| formula | space group | system | theory | remark | result | measured |
|---|---|---|---|---|---|---|
| GaNbZr | I4/mmm, no. 139 | +3% uniaxial deformation along [110] | PET-OMAD-S (machine-learned potential) | - | cell volume per atom 18.9 Å3/atom | - |
| Cs3NaS4 | Immm | - | SevenNet-l3i5 (machine-learned potential) | without LO-TO splitting | highest-frequency Γ mode without LO–TO splitting 473 cm^-1 | - |
| bromosilane | Cmc2<sub>1</sub>, no. 36 | - | HSE06+D3 | - | crystallographic density D<sub>x</sub> 1.999 g/cm3; mean NN distance 1.627 Å; cell parameter a 7.286 Å; unit-cell edge length b 5.801 Å; unit cell dimension c 8.728 Å; average distance from the Si site to its 3 nearest neighbors 1.474 Å | - |
| Hg3Zn5S7Se | P3m1 | - | PET-MAD-S 1.6 (machine-learned potential) | - | formation energy from the elements -0.68 eV/atom | - |
| Nb6Fe7 | R-3m | - | MEAM (force field) | - | cell volume per atom 14.4 Å3/atom | - |
| CoPt | Pnma | - | DFT-HSE06 | - | total magnetic moment per atom 1.29 μB/atom | CoPt (P4/mmm): net moment = 1.2 μB/atom |
| IrZnCsCl<sub>6</sub> | P312, no. 149 | - | DFT-PBEsol | - | cell volume per atom 29.0 Å3/atom | - |
| AlIn<sub>4</sub>P<sub>4</sub>Sb | Imm2, no. 44 | P = 2 GPa | MGGAC | doubtful | harmonic average of the effective mass of holes over crystal directions 0.300 m0 | - |
| nitrous oxide | Pnma, no. 62 | P = 8 GPa | DFT (LDA) | doubtful | electron band mass 3.24 m0 | - |
| Sc6SeTe8 | P3m1 | +2% biaxial strain in the (0001) plane, other dimensions held | rev-vdW-DF2 | - | theoretical E<sub>g</sub> 0.53 eV | - |
| V<sub>8</sub>O<sub>15</sub> | P-1, no. 2 | +0.75% uniaxial deformation along [010] | DFT-r2SCAN | - | longest V–neighbour distance in the first coordination sphere 2.147 Å; average Poisson strain -0.164 % | - |
| SnZrHf<sub>2</sub>S<sub>8</sub> | P1, no. 1 | P1 configuration | r²SCAN+D3(BJ) | - | harmonic average of the effective mass of holes over crystal directions 0.819 m0; ΔE relative to the C2/m configuration 1.172 meV per atom | - |
| K<sub>3</sub>SeO<sub>4</sub>F | I4/mcm, no. 140 | - | DFT-PBEsol | - | electron band mass 0.66 m0 | - |
| PbBa<sub>2</sub>Te<sub>3</sub> | P-3m1, no. 164 | under biaxial strain of -1% in the (0001) plane | DFT-HSE06 | - | cell volume per atom 40.1 Å3/atom | - |
| InBi | P4/nmm | -3.6% biaxial strain in the (100) plane | DFT-PBEsol | - | electronic density of states near the Fermi level (within about 0.2 eV) 0.357 states/eV per atom; mean in-plane stress (negative in compression) -1.386 GPa | - |
| 1T-platinum disulfide | P-3m1, no. 164 | under biaxial strain of +3% in the (10-10) plane | GFN1-xTB (tight binding) | - | cell volume per atom 17.6 Å3/atom | unstrained PtS2 (P-3m1): volume = 18.26 Å³/atom (diffraction) |